compound & symmetry & case & method & remark & calculated bandgap [eV] & observed \\
\hline
KScF4 & I-4m2 & - & HSE03 & - & 8.08 & - \\
ε-Ti$_{2}$N & P4$_{2}$/mnm & -1.6% isotropic strain within the (001) plane & rSCAN & - & 0.00 & - \\
ordered Hg$_{0.125}$Zn$_{0.875}$Te & Pm & -1.5% isotropic strain within the (010) plane & DFT-PBEsol & - & 0.89 & - \\
ordered Ge$_{0.5}$Si$_{0.5}$O$_{2}$ & Cmmm & - & rSCAN & - & 3.76 & - \\
Mg$_{3}$PAs & Cmme & ε = +2.4% along [001], all other strain components zero & DFT-PBEsol & - & 0.38 & - \\
In$_{2}$GaPAs$_{2}$ & P3m1 & +1% strain applied along the [0001] axis & WC & - & 0.00 & - \\
TiGe$_{2}$O$_{6}$ & C2 & +3% strain applied along the [001] axis & HSE03 & - & 5.68 & - \\
GaScAl2O6 & Pmma & Pmma order with 33% unlike pairs & HSEsol & - & 4.32 & - \\
WMoS4 & P-3m1 & -0.5% biaxial strain in the (0001) plane & HSE06@PBE & - & 1.29 & unstrained WMoS4 (alloy, P63/mmc): band gap = 1.4 eV (photoluminescence at ambient conditions) \\
Na4BrCl3 & Pm-3m & +4.5% biaxial strain in the (001) plane, other dimensions held & HSE06@PBE & - & 5.80 & - \\
Li6O2ClBr & P4/mmm & +3.6% uniaxial strain along [001], other dimensions held & HSE06@PBE & - & 5.92 & - \\
Sn$_{2}$Sb$_{2}$Se$_{5}$ & Cm & +2.4% isotropic strain within the (001) plane & TPSS & - & 0.00 & - \\
Zr$_{2}$CN & R-3m & (0001) plane strained biaxially by +3%, remaining dimensions unchanged & DFT-PBEsol & - & 0.00 & - \\
ordered Hf$_{0.5}$Zr$_{0.5}$O$_{2}$ & I4$_{1}$/a & - & rSCAN & - & 4.84 & - \\
WSSe & P-3m1 & - & PBEsol+SOC & - & 0.62 & WSSe (P3m1): optical gap = 1.84 eV (film, 1 layer, photoluminescence band centre) \\
Cd$_{6}$MgSeTe$_{6}$ & Cm & - & HSE06@PBE & - & 1.47 & - \\
ordered ZnS$_{0.5}$Se$_{0.5}$ & Ima2 & - & DFT-HSE06 & - & 2.57 & - \\
LiTaO$_{3}$ & R-3c & +2% strain applied along the [0001] axis & HSE06@PBE & doubtful: the step to a band edge, which was taken from another method's bands, may not hold here & 5.12 & unstrained LiTaO3 (R3c): band gap = 4.7 eV \\
TiWO$_{5}$ & Amm2 & +2.4% isotropic strain within the (001) plane & DFT-r2SCAN & - & 0.00 & - \\
Pb$_{3}$Ti$_{2}$SiO$_{9}$ & P4/mmm & under 10 GPa pressure & DFT-HSE06 & - & 2.14 & - \\
cubic WO$_{3}$ & - & - & DFT-r2SCAN & - & 0.91 & WO3 (phase not stated): band gap = 2.8 eV (indirect, approximate) \\
Hf2ZrTiO8 & P-42m & +1.2% biaxial strain in the (001) plane & PW91 & - & 3.28 & - \\
SiGeC$_{4}$P$_{8}$ & P-43m & - & DFT-HSE06 & - & 0.00 & - \\
Cd2ZnS3 & C2 & -1% biaxial strain in the (001) plane & HSE06@PBE & - & 2.37 & - \\
InTe & - & nanosheet, in-plane ε$_{xx}$ = ε$_{yy}$ = +2% & HSE03 & - & 1.45 & - \\
wurtzite ZnS & P63mc & +1.5% uniaxial strain along [1-100] & HSE06@PBE & - & 3.15 & unstrained ZnS (2H, P63mc): band gap = 3.91 eV (2 K, gap at Gamma) \\
TiO$_{2}$ & P4$_{2}$/nmc & - & GW (G0W0 from PBE) & - & 3.89 & TiO2 (anatase, I41/amd): band gap = 3.21 eV (indirect) \\
CaCdZnO$_{3}$ & P3m1 & -4.5% isotropic strain within the (0001) plane & DFT-HSE06 & - & 2.00 & - \\
Ga$_{3}$Al$_{2}$AsSb$_{4}$ & Imm2 & - & DFT-PBEsol & - & 0.26 & - \\
YHF & F-43m & on the lattice of ScHF & rSCAN & - & 0.00 & - \\
BiSbSe$_{2}$Te & - & nanosheet, in-plane ε$_{xx}$ = ε$_{yy}$ = -2% & DFT-PBEsol & - & 0.95 & - \\
Sc$_{2}$TaVO$_{8}$ & I-4 & (001) plane strained biaxially by +3%, remaining dimensions unchanged & PBE0+D3(BJ)-ATM & - & 4.78 & - \\